First-principles data

PET-OMat-S (machine-learned potential) gives trigonal PtTe2 (P-3m1) an average volume per atom of 26.1 Å3/atom. Experimentally, it has a volume of 24.43 Å³/atom (diffraction).